DFT results

CaCuP2O7 (P21/c, #14) by HSE06 hybrid DFT => spin magnetic moment of Cu 0.79 μ_B
inverse spinel CuFe2O4 (Imma) by HSE06 hybrid DFT => static k value 15.4; vs experiment: CuFe2O4 (phase not stated): static permittivity = 9.29 (298 K, at 6.6 cm wavelength, quenched from 1000 °C)
rock-salt BaSe by HSE06 hybrid DFT => calculated E_g^dir 3.07 eV; vs experiment: smallest direct gap = 3.66 eV (NaCl structure, 2 K, at X)
TbMnO3 (Pnma) by r2SCAN meta-GGA (remark: with HSE06's ε∞) => NAC-corrected ω_max at Γ 730 cm⁻¹
K2Zn(CN)4 (Fd-3m, #227) by rVV10 => single-crystal elastic constant C33 28.1 GPa, single-crystal elastic constant C44 2.7 GPa, single-crystal elastic constant C66 2.7 GPa
3C-SiC (F-43m) by AM05 => longitudinal sound speed 12.1 km s⁻¹, shear sound velocity 7.62 km s⁻¹, Debye temperature 1135 K; vs experiment: longitudinal speed of sound = 11.2 km/s (cubic), Debye temperature = 1200 K (3C, 300 K); SiC (phase not stated): transverse speed of sound = 7.57 km/s (typical polycrystalline ceramic, density 3.16 g/cm3)
bismoclite (BiOCl) by r2SCAN+D4 => formation enthalpy -1.48 eV per atom; vs experiment: formation enthalpy = -369 kJ/mol (tetragonal)
Ca2AlTaO6 (P21/c, #14) by RPBE => formation enthalpy -2.87 eV per atom
spinel ZnGa2O4 (Fd-3m), on the r2SCAN structure by mBJ => calculated band gap 4.71 eV
covellite CuS by r2SCAN-L => cell volume per atom 17.0 Å³ per atom; vs experiment: volume = 16.97 Å³/atom (diffraction)
filled skutterudite PrRu4P12 by HSE06+D3 => single-crystal elastic constant C33 359 GPa, single-crystal elastic constant C44 123 GPa, single-crystal elastic constant C66 123 GPa
half-Heusler ErPdSb by r2SCAN0 => G_iso 54.5 GPa, polycrystalline elastic modulus E 139 GPa, ν_iso 0.278, single-crystal elastic constant C11 168 GPa, single-crystal elastic constant C12 73.3 GPa, single-crystal elastic constant C13 73.3 GPa; vs experiment: Young's modulus = 123 GPa (half-Heusler, polycrystal, PEM)